First-principles data

r2SCAN+rVV10 gives Sn3Te2Se [C2/c] a nearest neighbours (Sn–Se) of 3.00 Å and a nearest neighbours (Sn–Te) of 3.10 Å. r2SCAN gives TiRuSi [Pnma] a states at the Fermi level of 0.22 per eV per atom. r2SCAN gives Sr2Ag4GaAl3 [P-4m2] a permittivity at 633 nm (ε1) of -15 and a permittivity at 633 nm (ε2) of 12. r2SCAN predicts that TiPd5Au4 [C2/m] has a nearest neighbours (Ti–Pd) of 2.71 Å and a nearest neighbours (Pd–Au) of 2.75 Å. r2SCAN+rVV10 gives NaCl-type KBr an electron density of states mass of 0.38 m_e, an effective density of conduction states at 300 K of 5.9e+18 per cm³, a distance to the next conduction band of 2.94 eV, a hole mass of 3.0 m_e, a hole density of states mass of 5.5 m_e and an effective density of valence states at 300 K of 3.2e+20 per cm³. r2SCAN+U gives K2CrSnF6 [C2/m] a volume of 16.7 Å³/atom. r2SCAN predicts that Pd5CaP [P4/mmm] has a mean Bader charge (Ca) of 1.32 e, a mean Bader charge (Pd) of -0.28 e and a mean Bader charge (P) of 0.06 e. r2SCAN+rVV10 predicts that Y5SiTe4 [I4/m] has a colour CIELAB (L*) of 61, a colour CIELAB (a*) of -2, a colour CIELAB (b*) of 1 and a colour CIELAB (C*) of 3. r2SCAN predicts that AuAgK2O4 [Amm2] has an electrons per atom (filled shells, O 2p) of 5.0 and a band centre from the valence band top (filled shells, O 2p) of -2.52 eV. r2SCAN gives Fe4CeB4 [P42/n] a resistivity times mean free path along worst axis of 42.1 ×10⁻¹⁶ Ω m². r2SCAN gives LaZn2Sn2 [Cmcm] a plasma frequency of 4.26 eV, a rms Fermi velocity of 7.52 ×10⁵ m/s, a resistivity times mean free path of 21.7 ×10⁻¹⁶ Ω m², a lowest plasma frequency of 2.16 eV, a highest plasma frequency of 4.99 eV and a resistivity times mean free path along best axis of 16.3 ×10⁻¹⁶ Ω m². r2SCAN predicts that AlWV2 [P4/mmm] has a permittivity at 633 nm (ε1) of 8.2 and a permittivity at 633 nm (ε2) of 28. HSE06 predicts that Sc2BiCaO6 [R3] has a calculated band gap of 1.29 eV. r2SCAN+rVV10 shifted to the HSE06 gap gives MnC6O2N6H8 [C2/m] a refractive index at 589 nm (at 5° from a) of 1.46, a refractive index at 589 nm (nearly perpendicular to the ab plane) of 1.57 and a refractive index at 589 nm (along b) of 1.87. r2SCAN+U+rVV10 predicts that KCdFe2Br8 [C2/m] has a net magnetic moment of 0.75 μB/atom. r2SCAN gives Zr5Hf [P-62m] a plasma frequency of 3.60 eV, a rms Fermi velocity of 3.99 ×10⁵ m/s, a resistivity times mean free path of 16.2 ×10⁻¹⁶ Ω m², a lowest plasma frequency of 3.48 eV, a highest plasma frequency of 3.83 eV and a resistivity times mean free path along best axis of 12.8 ×10⁻¹⁶ Ω m². In the lab, MoLiCsO4 (F-43m) shows an optical gap of 4.2 eV (single crystal, optical absorption edge). r2SCAN+SOC predicts that cubic MoLiCsO4 has a r2SCAN gap with the coupling of 4.91 eV. r2SCAN+rVV10 predicts that PbAg2SrCl8 [P-1] has a formation energy of -1.34 eV/atom. r2SCAN+rVV10 shifted to the HSE06 gap gives Rb(NH3)2Br [C2/c] a refractive index at long wavelengths of 1.59, an electronic permittivity of 2.53, a refractive index at 589 nm of 1.61, a birefringence at long wavelengths of 0.025, a birefringence at 589 nm of 0.027 and a Abbe number of 44. r2SCAN gives Pt3PdFe6 [P21/m] a volume of 13.6 Å³/atom. r2SCAN gives Ti3ZrC2Sb2 [P3m1] a reflectance (450 nm) of 42 %, a reflectance (550 nm) of 51 %, a reflectance (633 nm) of 57 % and a reflectance (650 nm) of 57 %. HSE06 predicts that C7H15NO3 [P21] has a calculated least direct gap of 6.87 eV and a calculated band gap with spin-orbit coupling of 6.86 eV. r2SCAN predicts that Mg5Au2In2 [Cmce] has a width of hyperbolic range of 0.00 eV and a mean interband ε2 from 800 to 2500 nm of 59. HSE06 gives RbAc2IrO6(O2) [P2/m] a calculated least direct gap of 0.46 eV. r2SCAN gives CaY2Pt2 [P4/mbm] an absorption of a small sphere in water (400 to 700 nm) of 23 μm²/μm³ and an absorption of a small sphere in water (700 to 1350 nm) of 6.4 μm²/μm³. r2SCAN predicts that GaZrY2N [P4/mmm] has a net magnetic moment of 0.00 μB/atom. r2SCAN predicts that Co3Fe [I4/mmm] has a magnetisation of 2.14 T and a spin polarisation at Fermi level of -57 %. r2SCAN gives Ruddlesden-Popper Al2Gd2SrO7 a quadrupole coupling size (Gd) of 631 MHz, a highest NQR line (Gd) of 315 MHz, a field gradient Vzz (Al) of 1.56 ×10²¹ V/m², a field gradient's asymmetry (Al) of 0.00, a quadrupole coupling size (Al) of 5.54 MHz and a highest NQR line (Al) of 1.66 MHz. r2SCAN+rVV10 gives C8H10N4O4S [P-1] a mean Bader basin volume (C) of 9.0 Å³, a mean Bader basin volume (H) of 3.6 Å³, a mean Bader basin volume (O) of 16.7 Å³, a mean Bader basin volume (N) of 11.7 Å³ and a mean Bader basin volume (S) of 30.4 Å³. r2SCAN+rVV10 predicts that UHBr2 [R3m] has a sizes of spin moments (with spin-orbit coupling, U) of 2.19 μB. r2SCAN predicts that YBa2O4 [I4/mmm] has a magnetisation of 0.091 T and a spin polarisation at Fermi level of -100 %. r2SCAN+rVV10 predicts that Cs2Tb6N2Te7 [C2/m] (remark: 4f levels left out) has a gap slope with pressure of -80.1 meV/GPa, a calculated gap slope with log volume of 2.84 eV, a calculated least direct gap slope with log volume of 2.53 eV and a hydrostatic bulk modulus of 35.5 GPa.